Na2WO4 (Fd-3m) by AM05 -> atomic volume 13.9 Å³/atom [observed: volume 13.59 Å³/atom (298 K, diffraction)]
Na2In2GeS6 (Cc), geometry: r2SCAN-rVV10 by G0W0 from r2SCAN -> theoretical band gap 4.09 eV [observed: band gap 3.17 eV (powder, 298 K, UV-vis diffuse reflectance)]
B4C (Cm), on the r2SCAN structure by HISS -> theoretical band gap 4.21 eV [observed: B4C (rhombohedral, R-3m): band gap 2.1 eV (298 K, listed as direct)]
rhombohedral perovskite CsGeBr3 by GGA-PBEsol -> a-axis lattice constant 7.774 angstrom, c 9.673 angstrom [observed: a = 7.905, c = 9.976 Å (powder X-ray diffraction)]
chalcopyrite CuGaTe2 by r2SCAN, corrected for spin-orbit coupling -> formation energy -0.34 eV/atom [observed: formation enthalpy -168.2 kJ/mol, or -0.4358 eV/atom]
B2 LaMg (Pm-3m) by vdW-DF-cx -> a-axis lattice constant 3.922 angstrom [observed: a = 3.965 Å (CsCl type, 298 K)]
O'3-NaNiO2 by optB88-vdW -> local spin moment on Ni 0.70 Bohr magnetons [observed: ordered moment 1 μB (monoclinic Jahn-Teller distorted layered structure, powder, for Ni, neutron diffraction)]
HoAu2 (I4/mmm) by HSE06 hybrid DFT -> a-axis lattice constant 3.703 angstrom, c 8.980 angstrom [observed: a = 3.677, c = 8.942 Å (diffraction)]
Bi4O3(BO3)2 (P21/c) by HSEsol (remark: of the electrons alone, at long wavelengths) -> real part of the refractive index 2.19, birefringence 0.0388
alpha-BiB3O6 by B3LYP, Reuss's bound, as under hydrostatic pressure (remark: it relaxed far from the starting structure) -> bulk modulus B0 33 GPa [observed: bulk modulus 38 GPa (high-pressure powder XRD)]
tetragonal TlInTe2 by HSE06 hybrid DFT -> a-axis lattice constant 8.643 angstrom, c 7.255 angstrom [observed: a = 8.478, c = 7.186 Å (diffraction)]
AlV4S8 (F-43m), on the HSE06 structure by r2SCAN with independent particles and HSE06's gap, where absorption reaches 1 per μm -> theoretical Eg^opt 1.39 eV
CaPtO3 (Cmcm) by revTPSS -> atomic volume 11.5 Å³/atom [observed: volume 11.40 Å³/atom (diffraction)]
rhombohedral TiF3 (R-3c) by B3LYP -> atomic volume 15.6 Å³/atom [observed: volume 14.53 Å³/atom (diffraction)]
B1 YbTe by BEEF-vdW -> effective isotropic shear modulus μ 25.2 GPa, polycrystalline Young's modulus E 60.1 GPa, polycrystalline Poisson's ratio ν 0.191, c11 83.9 GPa, c12 6.7 GPa, c13 6.7 GPa
marcasite FeTe2 (Pnnm) by r2SCAN+D3 -> net spin moment 0.00 Bohr magnetons per atom
wurtz-stannite Li2CdGeS4 by MS2 -> formation energy -0.95 eV/atom
cubic Laves phase ZrFe2 by r2SCAN meta-GGA -> effective isotropic shear modulus μ 84.6 GPa, polycrystalline Young's modulus E 210 GPa, polycrystalline Poisson's ratio ν 0.239, c11 230 GPa, c12 86.3 GPa, c13 86.3 GPa [observed: shear modulus 75.6 GPa (longitudinal and transverse sound velocities), Young's modulus 186 GPa (polycrystal, sound velocities), Poisson's ratio 0.26 (polycrystal, derived from the sound-velocity E and G of Okada et al.)]
Na7Co2O6 (C2/c) by r2SCAN0 -> net spin moment 0.07 Bohr magnetons per atom
Rb2Zn3(SeO3)4 (P2_1/c) by r2SCAN+D4 -> atomic volume 17.1 Å³/atom [observed: volume 17.32 Å³/atom (293 K, diffraction)]
Bi12TiO20 (I23) by GGA-PBE -> atomic volume 16.8 Å³/atom [observed: volume 16.09 Å³/atom (293 K, diffraction)]
B2 NiAl (Pm-3m) by r2SCAN+D4 -> effective isotropic shear modulus μ 87.7 GPa, polycrystalline Young's modulus E 227 GPa, polycrystalline Poisson's ratio ν 0.292, c11 240 GPa, c12 153 GPa, c13 153 GPa [observed: shear modulus 76 GPa, Young's modulus 206 GPa (B2), Poisson's ratio 0.313 (polycrystal, 295 K), C11 212 GPa, C12 143.2 GPa (single crystal)]
rock-salt LiCl (Fm-3m) by vdW-DF3-opt2 (remark: without LO-TO splitting) -> highest-frequency Γ mode without LO–TO splitting 204 cm-1 [observed: LiCl (Fm-3m): highest zone-centre phonon 201 cm⁻¹ (film, far-infrared transmission)]
rhombohedral PrAlO3 by revPBE -> c33 364 GPa, c44 107 GPa, c66 111 GPa
rhombohedral BiFeO3 (R3c) by PBE+D3 -> effective isotropic shear modulus μ 36.4 GPa, polycrystalline Young's modulus E 98.3 GPa, polycrystalline Poisson's ratio ν 0.349, c11 213 GPa, c12 126 GPa, c13 54.7 GPa [observed: C11 215 GPa (by acoustic pump-probe spectroscopy, on a single crystal)]
Mg7Si4O14(OH)2 (C2) by revPBE -> bulk modulus B0 118 GPa [observed: Mg1.75SiH0.5O4 (alloy, wadsleyite, Imma): bulk modulus 153 GPa (single crystal, hydrous; K0' fixed at 4, single-crystal X-ray diffraction)]
wüstite (FeO), based on the r²SCAN + U crystal structure by LC-ωPBE -> theoretical band gap 8.13 eV
NaAsS2 (P2_1/c) by HSEsol -> a-axis lattice constant 5.836 angstrom, unit cell dimension b 11.328 angstrom, c 5.508 angstrom, lattice parameter β 91.99 °
InSb2S4Cl (C2/m) by vdW-DF3-opt2 -> formation energy -0.56 eV/atom
Ba3Gd2P4S16 (Pbcn) by rev-vdW-DF2 -> formation energy -1.25 eV/atom
wurtzite InN by vdW-DF3-opt2 -> effective isotropic shear modulus μ 52.7 GPa, polycrystalline Young's modulus E 139 GPa, polycrystalline Poisson's ratio ν 0.320, c11 206 GPa, c12 100 GPa, c13 82.5 GPa [observed: C12 104 GPa (298 K); InN (P63mc): C11 225 GPa (film, grazing-incidence inelastic x-ray scattering), C13 108 GPa (film, grazing-incidence inelastic x-ray scattering)]
NiTa2O6 (P4_2/mnm) by HSE06 hybrid DFT (remark: in its own antiferromagnetic order) -> net spin moment 0.00 Bohr magnetons per atom